tetragonal MgCd<sub>2</sub>ZnSe<sub>4</sub> [P-42m, tetragonal], neutral zinc vacancy, 32-atom cell by DSH -> calculated energy gap between occupied and unoccupied states 0.000 eV
antifluorite Li<sub>2</sub>O by hybrid DFT (HSE06) -> atomic volume 7.9 A^3/atom; vs expt.: volume 8.23 Å³/atom (diffraction)